DFT results

DFT-LDA run on NaSn3 (#221), +1.2% strain applied along the [001] axis finished: V/N = 25.0 Å³ per atom
rev-vdW-DF2 run on AlB3N4 (Pmm2), at 4.5 GPa finished: V/N = 8.8 Å³ per atom
DFT (PBE) run on RbBiS2 (#166) finished: V/N = 29.5 Å³ per atom
DFT-LDA run on YScIn2N4 (#8) finished: V/N = 12.4 Å³ per atom
PET-OMat-S+D3(BJ) (machine-learned potential) run on ZrGeTe (P4/nmm), +1.2% uniaxial strain along [001] finished: V/N = 21.2 Å³ per atom [expt.: unstrained ZrGeTe (P4/nmm): volume = 21.42 Å³/atom (diffraction)]
DFT (PBEsol) run on Pb2ZrTiO6 (P4mm) finished: V/N = 13.4 Å³ per atom
DFT (PBE) run on LaYO3 (#156) finished: V/N = 15.2 Å³ per atom
PET-MAD-S 1.6 (machine-learned potential) run on Hf2Si3Ge5 (#160) finished: V/N = 23.9 Å³ per atom
DFT (r2SCAN) run on rock-salt CaSe finished: V/N = 26.1 Å³ per atom
PET-OMat-S (machine-learned potential) run on δ-NbN finished: V/N = 11.1 Å³ per atom [expt.: volume = 10.52 Å³/atom (diffraction)]
PET-OMat-S (machine-learned potential) run on NbTiAl10 (#149) finished: V/N = 16.3 Å³ per atom
DFT (r2SCAN) run on HfO2 (C2/m), -1.6% biaxial strain in the (100) plane finished: V/N = 14.1 Å³ per atom [expt.: unstrained HfO2 (P21/c): volume = 11.53 Å³/atom (diffraction)]